When GaLiY (P6$_{3}$/mmc, No. 194) (under 4 GPa pressure) is calculated with r²SCAN, the volume per atom is 20 Å³/atom. When AlZnPd$_{4}$Zr$_{2}$ (P$\bar{3}$m1, No. 164) is calculated with r²SCAN, the volume per atom is 17 Å³/atom. When SnGe (P3m1) is calculated with GFN1-xTB (tight binding), the volume per atom is 29 Å³/atom. When Sb$_{3}$AlNAs$_{3}$ (Cm, No. 8) ((001)-plane biaxial strain: -3%) is calculated with r²SCAN (remark: doubtful: it relaxed to a cell whose proportions differ from the given one's by over 8%), the volume per atom is 25 Å³/atom. We ran r2SCAN+D3(BJ)-ATM on Al$_{2}$GaAgIr$_{2}$Ti$_{3}$ (Amm2, No. 38) and found that its volume per atom is 15 Å³/atom. When SnPb3F4Br4 (Cm) (+0.8% uniaxial strain along [010]) is calculated with rVV10, the volume per atom is 27 Å³/atom. When Au$_{2}$K$_{3}$I (P4/mmm, No. 123) is calculated with SevenNet-0 (machine-learned potential), the volume per atom is 35 Å³/atom. When CsRb2InBr3Cl (Pm) is calculated with r2SCAN+rVV10, the volume per atom is 39 Å³/atom. When Cs$_{3}$Br$_{2}$I (P$\bar{3}$m1, No. 164) is calculated with PBEsol, the volume per atom is 50 Å³/atom. We ran PET-OMAD-S (machine-learned potential) on YNa$_{3}$O$_{3}$ (Pm$\bar{3}$m, No. 221) and found that its volume per atom is 14 Å³/atom. We ran HSE06+D3(BJ) on InSbSeTe2 (C2/m) and found that its volume per atom is 28 Å³/atom. When LuLiCs$_{2}$Cl$_{6}$ (Fm$\bar{3}$m, No. 225) is calculated with PBEsol, the volume per atom is 27 Å³/atom. When ScRbO$_{2}$ (I$\bar{4}$2d, No. 122) (under 3 GPa pressure) is calculated with PBEsol, the volume per atom is 18 Å³/atom. In the lab, ScRbO2 (P63/mmc) at ambient pressure shows a volume of 14.63 Å³/atom (diffraction). When Al$_{2}$Ga$_{2}$Te$_{3}$Se$_{3}$ (Cm, No. 8) is calculated with optB86b-vdW, the volume per atom is 26 Å³/atom. When Ru$_{3}$Ti$_{5}$ (P4/mmm, No. 123) is calculated with AM05, the volume per atom is 15 Å³/atom. When Ni$_{4}$AlCa (F$\bar{4}$3m, No. 216) is calculated with HSEsol, the volume per atom is 13 Å³/atom. When AsNbO$_{4}$ (I4$_{1}$/a, No. 88) is calculated with SevenNet-0 (machine-learned potential), the volume per atom is 12 Å³/atom. When Rh$_{2}$Nb (Cmmm, No. 65) is calculated with PET-OMat-S (machine-learned potential), the volume per atom is 15 Å³/atom. We ran GFN1-xTB (tight binding) on Sn2SiGe4C (Cm) and found that its volume per atom is 21 Å³/atom. We ran HSE06 on ZnAgRbSe$_{2}$ (Cmme, No. 67) and found that its volume per atom is 29 Å³/atom. When InGaAsBi (P3m1, No. 156) is calculated with WC, the volume per atom is 30 Å³/atom. We ran PBEsol on NbTaSr$_{2}$F$_{14}$ (Pm, No. 6) and found that its volume per atom is 13 Å³/atom. When PbGaTi$_{4}$ (P$\bar{6}$m2, No. 187) is calculated with r²SCAN, the volume per atom is 18 Å³/atom. We ran OFR2 on SnCaS$_{2}$ (P4/mmm, No. 123) and found that its volume per atom is 23 Å³/atom.